compound & symmetry & case & method & volume [Å³ per atom] & lab value \\
\hline
Au₄InSn & C2, no. 5 & biaxial ε_∥ = -0.8%, (001) plane & PBEsol & 19 & - \\
TaWNi6 & P-6m2 & - & EAM (force field) & 12 & - \\
O₄Sn₃Zn & P4mm, no. 99 & under 1 GPa pressure & rev-vdW-DF2 & 17 & - \\
hexagonal Ni2In & P63/mmc & - & revPBE & 14 & volume 13.56 Å³/atom (diffraction) \\
BaPd₅ & P6/mmm, no. 191 & - & PET-MAD-S 1.6 (machine-learned potential) & 19 & - \\
SnZn3Te4 & P4/mmm & - & LDA & 24 & - \\
KBi2 & Fd-3m & +2.4% biaxial strain in the (001) plane & PET-MAD-S 1.6 (machine-learned potential) & 37 & - \\
AgCu4As3S4 & Pm & +1.5% biaxial strain in the (001) plane & PET-MAD-S 1.6 (machine-learned potential) & 20 & - \\
ZrTi2N3 & C2/c & - & PBEsol & 10 & - \\
AlGa₃N₄ & P3m1, no. 156 & under 5 GPa pressure & PBE & 12 & - \\
IrNiPd₂Si₄ & Pm, no. 6 & - & MACE-MPA-0 (machine-learned potential) & 14 & - \\
Cu₃Ni₃Sn₂ & Pmm2, no. 25 & - & r2SCAN & 13 & - \\
SSn₈Te₇ & Pmmm, no. 47 & biaxial ε_∥ = -1%, (100) plane & PET-OMAD-S (machine-learned potential) & 30 & - \\
CoGe₂Ni & Pmn2₁, no. 31 & - & PBE & 13 & - \\
PtSi & Pm3̄m, no. 221 & - & PET-OMAD-S (machine-learned potential) & 14 & PtSi (Pnma): volume 14.79 Å³/atom (diffraction) \\
KO₆ScZr₂ & P4/mmm, no. 123 & - & MACE-MPA-0 (machine-learned potential) & 14 & - \\